Computed values

## Ba3FeSbO7 (I4mm)
DFT-r2SCAN results
maximum local magnetic moment: 3.70 μ_B
magnetisation μ_0M: 0.00 T
lowest energy among non-FM spin configurations, referenced to FM: -215 meV per magnetic atom

## MgMnTe2 (P-4m2)
DFT-HSE06 results
maximum local magnetic moment: 4.52 μ_B
magnetisation μ_0M: 0.00 T
lowest energy among non-FM spin configurations, referenced to FM: -30 meV per magnetic atom

## HoFe2Al (R-3m)
DFT-r2SCAN results
remark: 4f moments left out
maximum local magnetic moment: 2.44 μ_B
magnetisation μ_0M: 0.00 T
modulus of the electron spin polarization P(E_F): 0.00 %
lowest energy among non-FM spin configurations, referenced to FM: -32 meV per magnetic atom

## ErFe2Co3 (P6/mmm)
DFT-r2SCAN results
remark: 4f moments left out
maximum local magnetic moment: 2.81 μ_B
magnetisation μ_0M: 1.35 T
modulus of the electron spin polarization P(E_F): 49 %
lowest energy among non-FM spin configurations, referenced to FM: 139 meV per magnetic atom

## CsBa2Cr2F11 (I4/mmm)
r²SCAN+U results
maximum local magnetic moment: 2.39 μ_B
magnetisation μ_0M: 0.00 T
lowest energy among non-FM spin configurations, referenced to FM: -10 meV per magnetic atom

## Ti4NiBi2 (I4/mcm)
DFT-r2SCAN results
maximum local magnetic moment: 0.47 μ_B
magnetisation μ_0M: 0.00 T
modulus of the electron spin polarization P(E_F): 0.00 %
lowest energy among non-FM spin configurations, referenced to FM: -18 meV per magnetic atom

## Y3Co3Ru (Cmcm)
DFT-r2SCAN results
maximum local magnetic moment: 1.61 μ_B
magnetisation μ_0M: 0.00 T
modulus of the electron spin polarization P(E_F): 0.00 %
lowest energy among non-FM spin configurations, referenced to FM: -17 meV per magnetic atom

## YbAs (Fm-3m)
DFT-r2SCAN results
maximum local magnetic moment: 0.47 μ_B
magnetisation μ_0M: 0.00 T
modulus of the electron spin polarization P(E_F): 0.00 %
lowest energy among non-FM spin configurations, referenced to FM: -21 meV per magnetic atom
lab value: ordered moment 0.82 μB (for Yb)

## V3MoO6 (R-3)
r²SCAN+U results
maximum local magnetic moment: 1.63 μ_B
magnetisation μ_0M: 0.00 T
lowest energy among non-FM spin configurations, referenced to FM: -99 meV per magnetic atom

## Ca3Mo2O7 (Cmc2_1)
DFT-r2SCAN results
maximum local magnetic moment: 0.87 μ_B
magnetisation μ_0M: 0.00 T
lowest energy among non-FM spin configurations, referenced to FM: -117 meV per magnetic atom

## Fe2Co (I4/mmm)
DFT-r2SCAN results
maximum local magnetic moment: 2.94 μ_B
magnetisation μ_0M: 2.51 T
modulus of the electron spin polarization P(E_F): 14 %
lowest energy among non-FM spin configurations, referenced to FM: 279 meV per magnetic atom
lab value: Fe2Co (phase not stated): saturation magnetisation 2.43 T (298 K, saturation induction, approximate composition)

## Co10Ge3O16 (R-3m)
r²SCAN+U results
maximum local magnetic moment: 2.62 μ_B
magnetisation μ_0M: 0.47 T
lowest energy among non-FM spin configurations, referenced to FM: -37 meV per magnetic atom

## Ti6AuIn (Pm-3)
DFT-r2SCAN results
maximum local magnetic moment: 0.46 μ_B
magnetisation μ_0M: 0.00 T
modulus of the electron spin polarization P(E_F): 0.00 %
lowest energy among non-FM spin configurations, referenced to FM: -10 meV per magnetic atom

## FePd6Bi (P4/mmm)
DFT-r2SCAN results
maximum local magnetic moment: 3.66 μ_B
magnetisation μ_0M: 0.00 T
modulus of the electron spin polarization P(E_F): 0.00 %
lowest energy among non-FM spin configurations, referenced to FM: -8.2 meV per magnetic atom

## ZrV3O9 (C2)
r²SCAN+U results
remark: the magnetic order is undecided
maximum local magnetic moment: 0.67 μ_B
magnetisation μ_0M: 0.07 T
lowest energy among non-FM spin configurations, referenced to FM: 0.0 meV per magnetic atom

## Ca3CrN3 (Cmcm)
DFT-r2SCAN results
maximum local magnetic moment: 0.71 μ_B
magnetisation μ_0M: 0.00 T
lowest energy among non-FM spin configurations, referenced to FM: -23 meV per magnetic atom

## MnIr5 (C2/m)
DFT-r2SCAN results
maximum local magnetic moment: 3.47 μ_B
magnetisation μ_0M: 0.00 T
modulus of the electron spin polarization P(E_F): 0.00 %
lowest energy among non-FM spin configurations, referenced to FM: -79 meV per magnetic atom

## fct FePt
DFT-r2SCAN results
maximum local magnetic moment: 3.29 μ_B
magnetisation μ_0M: 1.49 T
modulus of the electron spin polarization P(E_F): 56 %
lowest energy among non-FM spin configurations, referenced to FM: 24 meV per magnetic atom
lab value: ordered moment 2.8 μB (for Fe, by neutron diffraction, on a bulk sample), net moment 1.7 μB/atom

## Cr5O12 (Pbcn)
DFT-HSE06 results
maximum local magnetic moment: 2.39 μ_B
magnetisation μ_0M: 0.00 T
lowest energy among non-FM spin configurations, referenced to FM: -12 meV per magnetic atom

## Mg2Ru2O7 (I4122)
DFT-r2SCAN results
maximum local magnetic moment: 1.25 μ_B
magnetisation μ_0M: 0.00 T
lowest energy among non-FM spin configurations, referenced to FM: -166 meV per magnetic atom

## rock-salt CeSb
DFT-r2SCAN results
remark: the magnetic order is undecided
maximum local magnetic moment: 1.04 μ_B
magnetisation μ_0M: 0.00 T
modulus of the electron spin polarization P(E_F): 0.00 %
lowest energy among non-FM spin configurations, referenced to FM: -3 meV per magnetic atom
lab value: ordered moment 2.06 μB (NaCl structure, for Ce), saturation moment per atom 1 μB (field-aligned paramagnetic phase above the 1/3 plateau, single crystal, SQUID magnetometry)

## Fe2Ge3O8 (C2/m)
r²SCAN+U results
maximum local magnetic moment: 3.37 μ_B
magnetisation μ_0M: 0.00 T
lowest energy among non-FM spin configurations, referenced to FM: -2 meV per magnetic atom

## MgMn2SnO6 (R3)
r²SCAN+U results
maximum local magnetic moment: 4.05 μ_B
magnetisation μ_0M: 0.86 T
lowest energy among non-FM spin configurations, referenced to FM: 23 meV per magnetic atom

## Ba2LaFe3O9 (P-3m1)
DFT-r2SCAN results
maximum local magnetic moment: 3.60 μ_B
magnetisation μ_0M: 0.00 T
lowest energy among non-FM spin configurations, referenced to FM: -63 meV per magnetic atom